Benchmark for EuAgTiO4 (Pbcm)

Volume: calculated: DFT (r2SCAN) 12.84 Å³/atom | lab: 12.78 Å³/atom (diffraction)